DFT results

crystal; symmetry; system; experiment; functional; atomic volume [Å3/atom]
ordered Zr0.75Hf0.25O2; P-4m2, #115; -; -; PET-OMat-S (machine-learned potential); 11.5
zinc blende copper(I) iodide; -; -2.25% biaxial strain in the (111) plane; unstrained CuI (F-43m): volume 29.08 Å³/atom (diffraction); PBEsol; 25.6
B3 aluminum phosphide; -; -; -; PET-OMat-S (machine-learned potential); 20.9
Ag3Cu3Sn2; Pmm2, #25; -1.5% biaxial strain in the (100) plane; -; PBEsol; 16.1
ordered Si0.5Ge0.5; P63mc, #186; -1.5% biaxial strain in the (0001) plane; -; Tersoff (force field); 20.8
CdPbAs2; P-4m2, #115; at 8 GPa; -; PBE; 27.2
Ga5NP2As2; R3m, #160; -; -; PET-MAD-S 1.6 (machine-learned potential); 19.3
Mn3Fe3Sn2; P-6m2, #187; -3% biaxial strain in the (0001) plane; -; MACE-MPA-0 (machine-learned potential); 13.7
NaBiHf2O6; R3, #146; -; -; PBEsol; 13.3
Au2As; Fd-3m, #227; -; -; PET-MAD-S 1.6 (machine-learned potential); 19.3
Zn2AsI; P-6m2, #187; at 2 GPa; -; PET-MAD-S 1.6 (machine-learned potential); 21.8
CsAu (cesium auride); Pm-3m, #221; -0.75% uniaxial strain along [111]; unstrained CsAu (Pm-3m): volume 38.60 Å³/atom (293 K, diffraction); PET-OMAD-S (machine-learned potential); 35.8